rock salt InAs (Fm-3m), -1.5% uniaxial strain along [110] by DFT (r2SCAN) → V/N 22.8 Å^3/atom; vs observed: unstrained InAs (F-43m): volume 27.79 Å³/atom (diffraction)
rhombohedral In₂LaRbCl₆ (R3), -0.8% biaxial strain in the (10-10) plane by DFT (r2SCAN) → V/N 35.7 Å^3/atom